Calculated properties

We ran r²SCAN on NaLi5Bi2 (P3m1) and found that its wavenumber of the lowest-lying optical phonon at the Brillouin zone centre (negative if imaginary) is 39.48 cm⁻¹.
We ran GGA-PBE on KB2C6 (Amm2, no. 38) (+0.5% uniaxial strain along [010]) and found that its unit-cell edge length a is 5.468 angstrom, its cell length b is 5.137 angstrom, its c is 9.029 angstrom, its mass density is 1.738 g cm⁻³, its mean nearest-neighbour distance is 1.639 angstrom and its shortest center-to-vertex distance in the B coordination polyhedron is 1.521 angstrom.
Experiment gives CdF2 (Fm-3m) at ambient pressure an electron mass of 0.4 m_e. When fluorite cadmium(II) fluoride (Fm-3m, no. 225) (at 12 GPa) is calculated with r²SCAN, the electron effective mass is 0.40 m_e.
In the lab, unstrained Na2SrGeS4 (R3c) shows a band gap of 3.8 eV (powder, optical absorption edge). When Na2SrGeS4 (I-42m, no. 121) (+1.5% uniaxial strain along [001]) is calculated with GGA-PBEsol, the calculated minimum direct band gap is 2.400 eV.
We ran SevenNet-l3i5 (machine-learned potential) on MgScInC (P-6m2, no. 187) and found that its C44 is 15.69 GPa, its Poisson's ratio from the Hill-averaged bulk and shear moduli is 0.293, its longitudinal sound speed in the polycrystalline material is 4.510 km/s, its transverse acoustic velocity v_T in polycrystalline form is 2.438 km/s and its θ_D from the mean sound velocity is 304.1 K.
When YNi2Si2 (I4/mmm, no. 139) (+0.75% biaxial strain in the (001) plane) is calculated with GGA-PBEsol, the lattice strain perpendicular to the (001) planes is -0.656 %.
As measured, Ge (Fd-3m) has a Poisson's ratio of 0.28, a microindentation hardness of 7.644 GPa, a longitudinal speed of sound of 5.18 km/s (293 K), a transverse speed of sound of 3.2 km/s (cubic) and a Debye temperature of 375 K (single crystal, from elastic constants, measured elastic constants). When diamond-cubic Ge (Fd-3m) is calculated with DFT-LDA, the Poisson's ratio from the Hill-averaged bulk and shear moduli is 0.198, the Vickers hardness predicted by an empirical model is 8.312 GPa, the longitudinal sound speed in the polycrystalline material is 5.144 km/s, the transverse acoustic velocity v_T in polycrystalline form is 3.158 km/s and the θ_D from the mean sound velocity is 371.2 K.
When InGa7Se8 (P3m1) (-1.5% biaxial strain in the (0001) plane) is calculated with HSE06@PBE, the calculated minimum direct band gap is 1.684 eV.